First-principles data

Q: What does PBE give for Al2 As1 P1 (P-4m2, #115)?
A: The volume is 22.1 Å³/atom.

Q: What does PBE give for C2 Cd1 O6 Zn1 (R-3, #148)?
A: The volume is 10.9 Å³/atom.

Q: What does PBEsol give for rock salt ScN (Fm-3m, #225)?
A: The volume is 11.1 Å³/atom.
Experimentally, it has a volume of 11.46 Å³/atom (diffraction).

Task: estimate the PBE result for Ir2 Ti1 Zn1 (Fm-3m, #225) (-2.4% biaxial strain in the (111) plane).
Answer: volume 13.9 Å³/atom

Q: What does PET-OMAD-S (machine-learned potential) give for Ag1 La1 O2 (R-3m, #166) (at 10 GPa) (remark: doubtful: it relaxed to a cell whose proportions differ from the given one's by over 8%)?
A: The volume is 17.3 Å³/atom.

Q: What does GFN1-xTB (tight binding) give for Ga3AlAs4 (Cm) (-3% biaxial strain in the (010) plane)?
A: The volume is 22.6 Å³/atom.

Task: estimate the PBE result for Mg1 O3 Zn2 (Cc, #9).
Answer: volume 12.3 Å³/atom

Task: estimate the rev-vdW-DF2 result for Nb1 Re1 S2 Te2 (P-6m2, #187).
Answer: volume 22.0 Å³/atom

Task: estimate the vdW-DF-cx result for SnGeSSe (R3m) (remark: doubtful: it relaxed to a cell whose proportions differ from the given one's by over 8%).
Answer: volume 23.2 Å³/atom

Task: estimate the CHGNet 0.3.0 (machine-learned potential) result for Mg1 Se6 Zn5 (P3m1, #156) (+0.8% biaxial strain in the (10-10) plane).
Answer: volume 24.4 Å³/atom

Q: What does PBEsol give for rock-salt SnTe (Fm-3m) (-1% biaxial strain in the (001) plane)?
A: The volume is 30.5 Å³/atom.
Experimentally, unstrained SnTe (Fm-3m) has a volume of 31.55 Å³/atom (diffraction).

Task: estimate the MACE-MPA-0 (machine-learned potential) result for S1 Se2 Sn3 (P-3m1, #164) (at 3 GPa).
Answer: volume 25.4 Å³/atom